Computed values

According to HSE06@PBE, monoclinic Zr3Si3N8 [C2, no. 5] (8 GPa) has a calculated band gap Eg of 2.77 eV.
According to PBE, an isolated sheet of Ga6Te3Se2S (remark: doubtful) has an ionization potential (IP) of 5.53 eV.
At the PBEsol level, orthorhombic tantalum oxide (Ta2O5) [Cmmm, no. 65] (biaxial ε∥ = +0.8%, (001) plane) (remark: doubtful) shows an electron band mass of 0.38 m_e.
At the LDA level, rhombohedral V2CO [R-3m, no. 166] shows a formation enthalpy of -1.38 eV/atom.
At the LDA (VWN) level, rhombohedral Ga2Se2Te [R3m, no. 160] shows a calculated band gap Eg of 0.00 eV.
At the LDA level, cubic manganese sulfide (MnS) [F-43m, no. 216] (2 GPa) shows a density of states within about 0.2 eV of the Fermi energy of 0.839 states/eV per atom, a mean Fermi speed of 3.662 10⁵ m/s, a spin polarization near the Fermi level of -8.45 % and a largest local magnetic moment (spin contribution) of 3.929 μB. When MnS (β, F-43m) at ambient pressure is measured, the ordered moment is 5 μB (for Mn, 4.7 K).
According to HSE06@PBE, trigonal Al6P5N [P31m, no. 157] has a calculated band gap Eg of 2.31 eV.
At the PBE level, orthorhombic barium titanium tin oxide (Ba3Ti2SnO9) [Amm2, no. 38] (+0.8% axial strain in the [001] direction) shows a longest Ti–X distance (X = first-shell neighbor) of 2.177 Å and a ⟨ε⊥⟩ of -0.106 %.
At the PBEsol level, hexagonal tungsten molybdenum nitride (WMo2N3) [P63/mmc, no. 194] (7.5 GPa) shows a volume per atom of 9.6 Å^3/atom.
According to PET-OMat-S (machine-learned potential), rhombohedral Co2CuAl2 intermetallic [R3m, no. 160] has a Hill-averaged shear modulus GH of 55.88 GPa, an E_Hill of 146.3 GPa, a C11 of 191.1 GPa, a C12 of 100.8 GPa, a C13 of 80.14 GPa and a C33 of 247.8 GPa.
At the PBE+D3(BJ) level, 3R-WS2 [R3m] (+2% uniaxial strain along [0001], other dimensions held) shows a calculated band gap Eg of 1.02 eV. When unstrained WS2 (3R, R3m) is measured, the optical gap is 2.07 eV.
At the PET-OMat-S (machine-learned potential) level, wurtzite InSb [P63mc] shows a volume per atom of 36.5 Å^3/atom. Measurements on InSb (F-43m) find a volume of 33.85 Å³/atom (diffraction).